Computed values

| formula | space group | case | theory | remark | result | expt. |
|---|---|---|---|---|---|---|
| ordered Zr0.5Hf0.5Si0.5Ge0.5 | Pmmm | - | PET-OMat-S (machine-learned potential) | without LO-TO splitting | highest optical phonon frequency at Γ 330 cm-1 | - |
| WNbO4 | P2_1/c | - | GGA-PBE | - | theoretical density 8.102 g/cm³; average nearest-neighbor distance ⟨d_NN⟩ 2.007 Å; a-axis lattice constant 5.615 Å; b-axis lattice constant 4.987 Å; lattice parameter c 5.717 Å; lattice angle β of the conventional cell 119.2 deg | - |
| Li2PbSn | P4/mmm | -3% uniaxial strain along [110] | vdW-DF-cx | without LO-TO splitting | highest optical phonon frequency at Γ 284 cm-1 | - |
| Ca2ZnN2 | I4/mmm | +1.6% biaxial strain in the (001) plane | GGA-PBEsol | - | average electron effective mass 1.29 m0 | - |
| ordered GaP0.2As0.8 | I-4 | -1.5% biaxial strain in the (001) plane | GGA-PBE | - | E(ε) − E(0) 3.767 meV per atom; average in-plane stress (σ_xx + σ_yy)/2 (tensile > 0) -1.762 GPa | - |
| LiAlO2 | P41212 | - | LDA | - | calculated minimum direct energy gap 4.630 eV | - |
| BN | F-43m | +1% biaxial strain in the (001) plane | GGA-PBE | - | mean atomic volume 6.0 Å³/atom | unstrained BN (F-43m): volume 5.91 Å³/atom (diffraction) |
| Ru2PtCoSi4 | Pm | - | PW91 | - | electronic DOS in a window of about ±0.2 eV centered on the Fermi energy 0.377 states/eV per atom | - |